| Crystal | Space group | Case | lab value | Theory | Remark | Result |
|---|---|---|---|---|---|---|
| Mo1 S2 Te2 W1 | Pm | - | - | r2SCAN+rVV10 | - | length of lattice vector a 5.768 Å; cell length b 3.348 Å; unit-cell edge length c 13.70 Å; density 7.522 g/cm³; mean NN distance 2.510 Å; ∠(a, c) of the conventional cell 90.05 deg |
| Cd3 Cu6 Mg1 Pd1 Pt1 | R3m | - | - | PBEsol | - | volume 14.8 A^3/atom |
| Al1 As2 Ga4 P3 | R3m | substitutional In impurity at the Ga site (site 1 of 4), 1 of 16 replaced | - | r2SCAN | - | substitutional energy 0.54 eV |
| C1 Hf1 N1 Zr1 | P4mm | substitutional Nb impurity at the Zr site (next to 2 C and 4 N), 1 of 12 replaced | - | r2SCAN | - | length of lattice vector a 3.259 Å; unit-cell edge length c 13.83 Å; mean distance between the dopant and its 6 nearest neighbours 2.295 Å; per-atom volume change ΔV/V0 -0.548 % |
| ordered Ga0.5Al0.5Cl2 | P21/c | (001)-oriented surface, 9.4 Å thick film | - | HSE06 | - | CBM depth below vacuum 2.25 eV |
| Ga3Bi | P63/mmc | Sb substituting for Bi, 1 in 6 | - | rMS-RPBEl | doubtful: it includes the strain energy of another functional's geometry | substitutional energy -0.20 eV |
| Hf4 Mo1 Pd1 | P4/mmm | - | - | r2SCAN+D3(BJ) | - | volume 18.9 A^3/atom |
| I4 Na3 Tl1 | Cmmm | - | - | MACE-MPA-0 (machine-learned potential) | - | Hill shear modulus 6.89 GPa; Young's modulus E in the Hill approximation 17.88 GPa; Poisson's ratio from the Hill-averaged bulk and shear moduli 0.298 |
| Bi1 Si1 Te3 | P-31m | 2D sheet, 1L | - | r2SCAN+rVV10 | - | CBM depth below vacuum 3.81 eV |
| Pt2 W1 | Cmcm | (001)-oriented surface, 11.3 Å thick film | - | HSE03 | doubtful: it includes the strain energy of another functional's geometry | surface energy per unit area 2.15 J/m2 |
| Ni2SiO4 | Fd-3m | - | longitudinal speed of sound 8.486 km/s (spinel, single crystal, 298 K, Hill average of single-crystal constants, Brillouin scattering), transverse speed of sound 4.5 km/s (spinel, polycrystal, sample density 5.12 g/cm3), Debye temperature 708 K (single crystal, from elastic constants, mean sound speed from measured single-crystal elastic constants) | MACE-MPA-0 (machine-learned potential) | - | longitudinal wave speed cL in a polycrystal 8.796 km s⁻¹; transverse sound velocity vt of the polycrystalline aggregate 4.664 km s⁻¹; Debye characteristic temperature from elastic data 729.4 K |
| Ag2ClBr | Fmm2 | (010) surface, 11.8 Å film | - | PBEsol+D3(BJ) | - | IP 6.05 eV |
| Ga5Al3P8 | Pmm2 | neutral P vacancy (site 2 of 5), 32-atom cell | - | PBEsol+D3(BJ) | doubtful: the moment doesn't fit the electron count, so bands are partly filled on this k-mesh | total spin moment per cell 0.888 μ_B; maximum atom-resolved spin moment 0.087 μ_B |
| M-YTaO4 | - | substitutional Sr impurity at the Y site, 1 of 4 replaced | - | r2SCAN | - | total spin moment per cell 0.995 μ_B; maximum atom-resolved spin moment 0.130 μ_B |
| Cd1 Mg1 Te6 Zn4 | P3m1 | - | - | r2SCANh | - | calculated width of the largest electronic gap close to EF 2.023 eV; calculated ε(lowest unoccupied) − ε(highest occupied) 2.023 eV |
| Sc4RuCu2Ga | R-3m | neutral Ga-on-Sc antisite (next to 4 Cu, 1 Ga, 3 Ru and 6 Sc), 32-atom cell | - | HSE06 | - | near-Fermi-level density of states (DOS, window half-width ≈ 0.4 eV) 0.460 states/eV per atom |
| Cu2 In4 Sr3 | C2/m | - | - | PBEsol | - | formation energy per atom -0.32 eV atom⁻¹ |
| wolframite-type MgWO4 | - | substitutional Cu impurity at the Mg site, 1 of 4 replaced | MgWO4 (P2/c): optical gap 4.17 eV (at an unstated temperature, by ultraviolet–visible spectroscopy, on a sample made by solid-state reaction) | HSE06 | doubtful | calculated width of the largest electronic gap close to EF 3.136 eV |
| Ti5Al2C3 | R-3m | Mg substituting for Al, 1 in 8 | - | HSE06 | - | substitutional energy 1.26 eV |
| 1T-TaS2 | P-3m1 | - | - | HSE06+D3(BJ) | - | calculated E_gap 0.00 eV |
| Fe2 Pr1 Si2 | I4/mmm | (101)-oriented surface, 7.3 Å thick film | - | PBEsol | - | calculated E_gap 0.00 eV |
| Bi1 La3 N1 P1 | P21/m | (001)-oriented surface, 9.3 Å thick film | - | WC | - | calculated E_gap 0.00 eV |
| Al7 As2 Sb5 | R3m | substitutional Pb impurity at the Al site (site 3 of 7), 1 of 21 replaced | - | HSE06 | - | calculated ε(lowest unoccupied) − ε(highest occupied) 0.000 eV |
| Nb2 Ru1 Si2 | C2/m | neutral H at an interstitial site, 30-atom cell, chemical potentials of the pure elements | - | TM | doubtful: it includes the strain energy of another functional's geometry | energy of formation -0.43 eV |
| Fe4 Mn1 | R-3m | - | - | HSE06 | - | calculated E_gap 0.00 eV |
| As4 Ga7 Sb3 | P1 | substitutional Ge impurity at the Sb site (site 1 of 3), 1 of 6 replaced | - | HSE06 | - | calculated width of the largest electronic gap close to EF 0.402 eV; calculated ε(lowest unoccupied) − ε(highest occupied) 0.000 eV |
| Nb2WVS8 | Pmm2 | - | - | rVV10 | - | near-Fermi-level density of states (DOS, window half-width ≈ 0.4 eV) 0.467 states/eV per atom; maximum atom-resolved spin moment 1.015 μ_B |
| Ge1 Pb4 Te5 | I4 | (100)-oriented surface, 15.0 Å thick film | - | AM05 | - | CBM depth below vacuum 3.57 eV |
| TiNbWRu | Pmmm | neutral Ru-on-W antisite, 32-atom cell, from the pure elements | - | LDA | doubtful: it includes the strain energy of another functional's geometry | energy of formation -0.91 eV |
| Mn2 W1 | P63/mmc | - | - | r2SCAN | - | near-Fermi-level density of states (DOS, window half-width ≈ 0.4 eV) 1.216 states/eV per atom |
| Mg1 O1 Y3 | R-3m | substitutional Pb impurity at the Mg site, 1 of 7 replaced | - | r2SCAN | - | substitutional energy -1.42 eV |
| Sr2NiO3Cl | P4/nmm | (100) surface, 3.8 Å film | - | LDA | - | E_vac − EF 5.06 eV |